Calculated properties

With HSE06, we obtain for TcNaO4 in I41/a (at 3 GPa) a calculated smallest direct gap of 4.037 eV.
Calculations on cristobalite-type BPO4 (+1% uniaxial strain along [100]) with PBE+D3(BJ) yield a calculated band gap of 7.73 eV.
With PBEsol, we obtain for NbVO4 in Cmmm (on the lattice of TaNbO4) a net magnetic moment of 0.29 μB per atom.
With PBEsol, we obtain for SrCuH3 in Pm-3m (on the lattice of CuBaH3) a density of states within about 0.2 eV of the Fermi level of 0.059 states/eV per atom.
With PET-OMat-S (machine-learned potential), we obtain for rutile-type CoF2 a bulk modulus of 97 GPa. In the lab, CoF2 (P42/mnm) shows a bulk modulus of 104 GPa (at room temperature, by x-ray diffraction under pressure).
Calculations on ordered W2Ga0.5Al0.5C in P-6m2 (+1% uniaxial strain along [0001], other dimensions held) with PBEsol yield a mean distance to the nearest neighbour of 2.283 Å, a shortest distance from W to its first shell of neighbours of 2.119 Å and a longest distance from W to its first shell of neighbours of 2.119 Å.
Calculations on Sn2ZrTiO6 in Pmm2 with LDA yield a volume of 13.1 Å³ per atom.
With PBEsol, we obtain for rock-salt NbC in Fm-3m (at 4.5 GPa) a density of states within about 0.2 eV of the Fermi level of 0.354 states/eV per atom, a mean Fermi velocity of 8.274 10⁵ m/s, a Drude plasma energy (mean over directions) of 7.673 eV and a resistivity times mean free path, ρλ (mean over directions) of 6.981 10⁻¹⁶ Ω m².
Calculations on B3 AlP with PET-OMat-S (machine-learned potential) yield a volume of 20.9 Å³ per atom.
Calculations on Mg3Au in P-6m2 with WC yield a volume of 20.4 Å³ per atom. Measurements on Mg3Au (P-3c1) find a volume of 19.96 Å³/atom (diffraction).
Calculations on Nb2CN in P4/nmm (-1.6% uniaxial strain along [001]) with PBE (remark: doubtful) yield an energy relative to the unstrained cell of 5.862 meV/atom.
Calculations on Ba2MnFeO6 in P4/mmm (+3% biaxial strain in the (001) plane) with PBEsol yield a net magnetic moment of 0.68 μB per atom.